| crystal | symmetry | expt. | method | volume per atom [Å^3/atom] |
|---|---|---|---|---|
| CsNdTe<sub>2</sub> | R-3m | volume 40.78 Å³/atom (diffraction) | r²SCAN+rVV10 | 41.1 |
| InGa<sub>2</sub>As<sub>3</sub> | Cc | - | r²SCAN+rVV10 | 24.2 |